Simulation summary

Compound  Space group  Functional  Cell volume per atom [A^3/atom]  observed
C40 tantalum digermanide  -  DFT (r2SCAN)  16.0  volume 15.79 Å³/atom (diffraction)
orthorhombic CuY₂CsS₄  Cmcm  DFT (r2SCAN)  24.3  -
monoclinic ordered Ga₀.₂₅Al₀.₇₅N  Cm  hybrid DFT (HSE06)  10.6  -
triclinic GaAu₇Ba₄F₃₂  P1  DFT (r2SCAN)  16.1  -